Computed values

| compound | space group | functional | shear modulus [GPa] | Young's modulus [GPa] | Poisson ratio | density [g/cm³] | hydrostatic bulk modulus [GPa] | universal anisotropy index | experiment |
|---|---|---|---|---|---|---|---|---|---|
| monoclinic Ca3Au4In7 | C2/m | DFT-r2SCAN | 24.6 | 65.8 | 0.34 | 8.58 | 66.4 | 0.37 | - |
| hexagonal MnTe | - | r2SCAN+rVV10 | 26.8 | 69.5 | 0.29 | 6.31 | 56.5 | 0.01 | density 6 g/cm³ (hexagonal, 298 K), bulk modulus 54 GPa; MnTe (F-43m): Young's modulus 34 GPa (film, nanoindentation on the) |
| CaYGaGe | Amm2 | DFT-r2SCAN | 45.3 | 110 | 0.21 | 4.68 | 62.5 | 0.18 | - |
| Li2MgTl | Fm-3m | DFT-r2SCAN | 20.4 | 50.0 | 0.23 | 5.35 | 30.4 | 4.9 | - |
| MnGa2O4 | I-4 | r2SCAN+U | 30.5 | 82.5 | 0.35 | 4.52 | 92.9 | 1.9 | - |
| trigonal Tm2O2(CN2) | P-3m1 | DFT-r2SCAN | 29.7 | 83.4 | 0.40 | 7.38 | 142 | 6.0 | - |
| trigonal LaRh2O6 | P-31m | DFT-r2SCAN | 46.5 | 126 | 0.36 | 6.10 | 144 | 0.72 | - |
| triclinic CoV5O12 | P1 | r2SCAN+U | 34.9 | 89.6 | 0.28 | 3.49 | 68.3 | 0.36 | - |
| hexagonal ε-NbN | - | DFT-r2SCAN | 60.8 | 170 | 0.40 | 8.17 | 237 | 36 | NbN (hexagonal epsilon, P63/mmc): bulk modulus 373 GPa (ceramic, 300 K, ultrasonic measurements); NbN (hexagonal epsilon-NbN, P63/mmc): shear modulus 200.5 GPa (ceramic, 300 K, ultrasonic interferometry), Poisson's ratio 0.272 (ceramic, 300 K, ultrasonic interferometry); NbN (δ, cubic, Fm-3m): density 8.3 g/cm³; NbN (ε, hexagonal, P63/mmc): Young's modulus 480 GPa |
| monoclinic Tc2P3 | C2/m | DFT-r2SCAN | 141 | 342 | 0.21 | 6.69 | 193 | 0.32 | - |
| tetragonal Fr2NbSCl5 | I4mm | r2SCAN+rVV10 | 7.2 | 18.5 | 0.30 | 4.45 | 15.2 | 0.47 | - |
| orthorhombic Ti3MnB4 | Pmmm | DFT-r2SCAN | 183 | 430 | 0.17 | 5.16 | 216 | 0.34 | - |
| tetragonal HfTiCo2Cu2Al2 | P-4m2 | DFT-r2SCAN | 83.3 | 211 | 0.27 | 8.00 | 151 | 0.56 | - |
| HoCrO4 | I4122 | r2SCAN+U | 53.5 | 143 | 0.34 | 6.00 | 143 | 2.1 | - |
| monoclinic La6P5F | C2/m | r2SCAN+rVV10 | 42.6 | 107 | 0.25 | 5.31 | 72.1 | 0.69 | - |
| monoclinic Sc6SbAs5 | C2/m | DFT-r2SCAN | 56.0 | 138 | 0.24 | 4.98 | 87.3 | 0.45 | - |
| KTeF5 | Pbcm | DFT-r2SCAN | 9.1 | 22.8 | 0.25 | 3.58 | 15.1 | 0.95 | density 3.55 g/cm³ (pycnometry in perfluorotetralin) |
| columbite-type NiV2O6 | - | r2SCAN+U | 75.0 | 196 | 0.31 | 4.81 | 168 | 0.46 | - |
| orthorhombic Sc3TiN4 | Cmmm | DFT-r2SCAN | 183 | 436 | 0.19 | 4.59 | 234 | 0.00 | - |
| tetragonal La2Zn7In | P-4m2 | DFT-r2SCAN | 38.3 | 98.0 | 0.28 | 7.00 | 74.1 | 0.59 | - |
| tetragonal CaZnGa2Al | I-4m2 | DFT-r2SCAN | 53.3 | 127 | 0.19 | 4.73 | 67.8 | 0.17 | - |
| orthorhombic Ta2NbPt3 | Pmma | DFT-r2SCAN | 125 | 323 | 0.29 | 17.8 | 260 | 0.34 | - |
| monoclinic Cs3BS3 | P2_1/c | r2SCAN+rVV10 | 8.5 | 22.0 | 0.29 | 3.70 | 16.2 | 0.98 | - |
| tetragonal LuZnSn2 | P4/nmm | DFT-r2SCAN | 30.9 | 80.9 | 0.31 | 8.91 | 69.3 | 0.42 | - |